DFT results

tetragonal LiBGeS4 (I-4), I-4 order with 100% unlike pairs by PET-OMat-S+D3(BJ) (machine-learned potential) -> volume 19 Å³ per atom
triclinic C10H8I2F2N2Pt (P-1), at 0.5 GPa by r2SCAN+D3(BJ) -> volume 13 Å³ per atom
AgTaI6 (C2/m) by r2SCAN+D3(BJ) -> volume 37 Å³ per atom
MgHg3S4 (R3m), +1% uniaxial strain along [1-100] by DFT-HSE06 -> volume 25 Å³ per atom
ZrCo2P2 (P-3m1) by DFT-r2SCAN -> volume 14 Å³ per atom
monoclinic C11H7N (P21), at 3 GPa by rVV10 -> volume 9 Å³ per atom; vs experiment: C11H7N (P21) at ambient pressure: volume 10.20 Å³/atom (100 K, diffraction)
tetragonal FeSbO4 (I41/a), at 6 GPa by DFT-PBEsol -> volume 10 Å³ per atom
tetragonal Ti2LaNaO6 (P4/mmm) by DFT-PBEsol -> volume 12 Å³ per atom
SiHF3 (P63), at 8 GPa by r2SCAN+D3(BJ) -> volume 10 Å³ per atom
orthorhombic Sn3MgPbSe2Te3 (Amm2), +0.5% biaxial strain in the (001) plane by PET-OMat-S (machine-learned potential) -> volume 31 Å³ per atom
monoclinic C3H3IN2O3 (P21/m), at 1.5 GPa by HSE06+D3(BJ) -> volume 12 Å³ per atom
cubic In4Co (Im-3m) by MS0 -> volume 23 Å³ per atom
rhombohedral Ni2Co4Ir (R3m), -2% biaxial strain in the (0001) plane by DFT-PBEsol -> volume 11 Å³ per atom
cubic Ni2La2O7 (Fd-3m) by PET-OMAD-S (machine-learned potential) -> volume 12 Å³ per atom
tetragonal WY2 (I4/mmm), at 8 GPa by SevenNet-0 (machine-learned potential) -> volume 23 Å³ per atom
rhombohedral Sn4AuNi2 (R-3m), +2.4% biaxial strain in the (11-20) plane by DFT-r2SCAN -> volume 20 Å³ per atom